DFT (PBE) gives LaAuAl3 (space group #107) a ΔEf of -0.67 eV atom⁻¹. Experimentally, RuO2 (P42/mnm) has a work function of 5 eV (approximate, electrode). DFT (PBE) gives ruthenium(IV) oxide (001) (space group #136) (t_film = 7.8 Å) a workfunction of 4.42 eV. r2SCAN meta-GGA gives ordered GaSb0.75P0.25 (space group #215) a D_calc of 5.288 g/cm³, an average nearest-neighbor distance of 2.512 angstrom, an a of 5.963 angstrom and an avg. distance from Sb to its 4 NNs of 2.633 angstrom. In the lab, In (I4/mmm) shows a volume of 26.02 Å³/atom (diffraction). PET-MAD-S 1.6 (machine-learned potential) predicts that face-centered tetragonal indium has a volume of 26.0 A^3/atom. DFT (PBEsol) gives a neutral interstitial hydrogen atom (H(i)) in Hf2TiC3 (space group #139) (30-atom host supercell) a DOS near EF (about ±0.4 eV) of 0.165 states/eV per atom. DFT (PBE) gives TiNbO4 (space group #65) an a of 6.682 angstrom, a lattice parameter b of 6.821 angstrom, a unit cell dimension c of 2.988 angstrom, a D_calc of 4.994 g/cm³, an average nearest-neighbor distance of 2.005 angstrom and a shortest nearest-neighbor distance of 1.990 angstrom. PBE+D3(BJ) predicts that silicon at the indium position (Si(In)) (next to 3 As and 1 P) in In2GaPAs2 (space group #156) (substitution level 1/8) (remark: doubtful: it includes the strain energy of another functional's geometry) has a ΔE_sub of 0.61 eV. DFT (PBEsol) predicts that copper at the lithium position (Cu(Li)) in AuLiGa (space group #216) (with 6.25% copper) has an a of 6.012 angstrom, an average distance from the impurity site to the 4 nearest atoms of 2.568 angstrom and a change in cell volume per atom of 0.132 %. As measured, bulk SiO2 (P42/mnm) has an optical gap of 8.75 eV (single crystal, 290 K, optical absorption threshold). HSEsol predicts that the (110) surface of β-cristobalite SiO2 (space group I-42d) (7.1 Å film) has a calculated smallest direct gap of 5.365 eV. Measurements on CsPbBr3 (orthorhombic perovskite, Pnma) find an ionisation energy of 6.53 eV (film, UPS with fitted band onset). DFT (PBEsol) predicts that orthorhombic cesium lead bromide (010) (t_film = 9.1 Å) has an ionization potential (IP) of 5.90 eV. DFT (PBE) predicts that HfZrTiN3 (space group #44) has a DOS near EF (about ±0.2 eV) of 0.372 states/eV per atom. PET-OMat-S (machine-learned potential) gives indium at the aluminum position (In(Al)) in AlGaO3 (space group #2) (substitution level 1/6) a ΔE_sub of 4.45 eV.